Within r²SCAN, rhombohedral NaBiSe2 in R-3m, No. 166 is found to have an electronic permittivity of 9.20, a lowest optical vibration at Γ of 65 cm⁻¹, a highest vibration at Γ, with the longitudinal shift of 200 cm⁻¹ and a mean frequency of the polar vibrations of 69 cm⁻¹.
NaSnBr3 in R3c was studied in r²SCAN, where its electronic permittivity equals 4.12.
Within r²SCANh, orthorhombic Mg5WC4 in Pmmn, No. 59 is found to have an electronic permittivity of 7.46, a lowest optical vibration at Γ of 124 cm⁻¹ and a highest vibration at Γ, with the longitudinal shift of 849 cm⁻¹.
Within r²SCANh, rhombohedral LaAlO3 in R-3c is found to have an electronic permittivity of 4.21, a lowest optical vibration at Γ of 40 cm⁻¹ and a highest vibration at Γ, with the longitudinal shift of 778 cm⁻¹. Experimentally, it has an electronic permittivity of 4.51 (perovskite, single crystal, FTIR reflectivity with factorized TO-LO fit).